Sc2SbTe [R-3m]
functional: SCAN+rVV10
calculated band gap: 0.0 eV

Co4As2P2SeS3 [P1]
functional: PBE0-1/3
calculated band gap: 3.1 eV

BiSeCl [P3m1]
functional: MS0
calculated band gap: 1.6 eV

In2Al4Se3S3 [Cm]
functional: rVV10
calculated band gap: 1.3 eV

AlGa3P3Sb [R3m]
functional: HSE06
calculated band gap: 0.6 eV

In2Sc3YN6 [P3m1], +3% biaxial strain parallel to (10-10)
functional: optB86b-vdW
calculated band gap: 0.4 eV

SnLa2Se4 [C2/m], constrained to the Y2SnSe4 lattice
functional: HSE06
calculated band gap: 1.1 eV

In5P4Sb [R3m]
functional: HISS
calculated band gap: 0.2 eV

Ca2AuAs [R3m]
functional: GW (G0W0 from r2SCAN)
calculated band gap: 0.7 eV

Al2CN2O2 [P6_3/mmc]
functional: DD-RSH-CAM
calculated band gap: 5.9 eV

La2AgC [R-3m], on the lattice of Y2AgC
functional: PBEsol
calculated band gap: 0.0 eV

Zr2SSe3 [C2/m]
functional: BEEF-vdW
calculated band gap: 0.5 eV

alpha-Ta, shear strain of +4.5% between the [110] and [001] directions
functional: HSE06
calculated band gap: 0.0 eV
expt.: unstrained Ta (Im-3m): band gap 0 eV (a metal, no gap)

HgCd3Te4 [Amm2]
functional: HSE06
calculated band gap: 1.1 eV
expt.: Cd0.75Hg0.25Te (alloy, F-43m): optical gap 1.15 eV (film, electrodeposited as x = 0.72, annealed at 300 C with Hg loss, optical absorption)

TiSnPtS6 [R3], +1.2% biaxial strain in the (0001) plane
functional: HLE16
calculated band gap: 0.5 eV

Ta2Sb3As [P1]
functional: HSE06
calculated band gap: 0.0 eV

CaSr3Br8 [I4/mmm]
functional: B1WC
calculated band gap: 5.1 eV

ZnGa2Se4 [P-42m], on the lattice of ZnIn2Se4
functional: PBEsol
calculated band gap: 0.7 eV
expt.: unstrained ZnGa2Se4 (phase not stated): band gap 2.2 eV (298 K, approximate value)

Cu2IrAg [Pmmm]
functional: r²SCAN
calculated band gap: 0.0 eV

LaPt3Al2 [P6/mmm], +6.75% shear strain between [0001] and [11-20]
functional: HSE12s
calculated band gap: 0.0 eV

BaSbO3 [R-3]
functional: PBEsol
remark: doubtful: two programs disagree under PBEsol
calculated band gap: 0.7 eV
expt.: BaSbO3 (breathing-distorted cubic perovskite, Fm-3m): smallest direct gap 2.54 eV (powder, 300 K, diffuse reflectance spectroscopy)

In6P3AsSb2 [P3m1], uniaxial strain ε = -1% along [1-100]
functional: HSE06
calculated band gap: 0.0 eV

ThNa2As2 [P-3m1], +1.2% biaxial strain parallel to (11-20)
functional: HSE06
calculated band gap: 1.7 eV

1T-SnSe2 [P-3m1], +2.25% uniaxial strain along [1-100]
functional: GAM
calculated band gap: 0.6 eV
expt.: unstrained SnSe2 (P-3m1): band gap 1.21 eV (300 K, piezoreflectance)

L21 InPd2Mn, (001) in-plane biaxial strain of +1.5%, no out-of-plane cell relaxation
functional: r2SCAN+SOC
calculated band gap: 0.0 eV

SnAu10Ge [P-1]
functional: HSE12
calculated band gap: 0.0 eV

Al4CdAs4S [R3m], -0.5% biaxial strain parallel to (10-10)
functional: HSE06
calculated band gap: 2.2 eV

Al2BaO4 [C2]
functional: DD-RSH-CAM
calculated band gap: 7.8 eV
expt.: Al2BaO4 (P63): optical gap 6.5 eV (roughly, at 10 K, by ultraviolet excitation spectroscopy, on a powder)

SnCd3Te4 [I-42m]
functional: PBEsol
calculated band gap: 0.6 eV

In2CoY [Cmcm]
functional: LDA
calculated band gap: 0.0 eV

Al2GaPAs2 [I-4m2], uniaxial strain ε = -1% along [001]
functional: HSE06
calculated band gap: 2.1 eV

CaAs2O6 [P-31m]
functional: HSE06
calculated band gap: 5.4 eV